DFT (r2SCAN) predicts that ordered Sn$_{0.125}$Ge$_{0.25}$Si$_{0.625}$ (Pmm2) (-3.6% biaxial strain in the (100) plane, other dimensions held) (remark: without LO-TO splitting) has a highest zone-center phonon of 517 cm-1. DFT (PBEsol) gives Ge2 Mo1 (Fddd) (remark: doubtful: it relaxed to a cell whose proportions differ from the given one's by over 8%) a volume of 15 Å³/atom. Experiment gives Ge2 Mo1 (Pnma) a volume of 15.65 Å³/atom (diffraction). DFT (PBEsol) gives Hf3 N4 Sc1 (Cmmm) (on the lattice of ScTi3N4) an electron-phonon coupling constant λ of 0.429 and an electrons' mean free path at 300 K of 12.13 nm. DFT (PBEsol) predicts that rock-salt TiC (+0.5% uniaxial strain along [110]) has a lowest optical phonon at the zone centre (negative if imaginary) of 532.8 cm⁻¹. DFT (r2SCAN) predicts that Al1 As5 B4 (R3m) has a density of 4.803 g/cm³, a mean distance to the nearest neighbour of 2.101 Å, a lattice constant a of 3.494 Å, a lattice constant c of 43.65 Å and a mean distance from the As site to its first shell of neighbours of 2.142 Å. DFT (PBEsol) gives Al6 Co2 Ir1 Ti3 (Cmmm) (remark: doubtful: it relaxed to a cell whose proportions differ from the given one's by over 8%) a formation energy of -0.5 eV/atom. DFT (PBEsol) predicts that Ge1 K2 O4 Zn1 (I$\bar{4}$) has a bulk modulus of 61 GPa. hybrid DFT (HSE06) gives Ge4 Ni2 Ti1 Zr1 (P4mm) an elastic constant C33 of 177.4 GPa, an elastic constant C44 of 89.38 GPa, a Poisson's ratio (Hill average) of 0.288, a longitudinal speed of sound in a polycrystal of 5.384 km/s, a transverse speed of sound in a polycrystal of 2.937 km/s and an elastic Debye temperature of 393.6 K.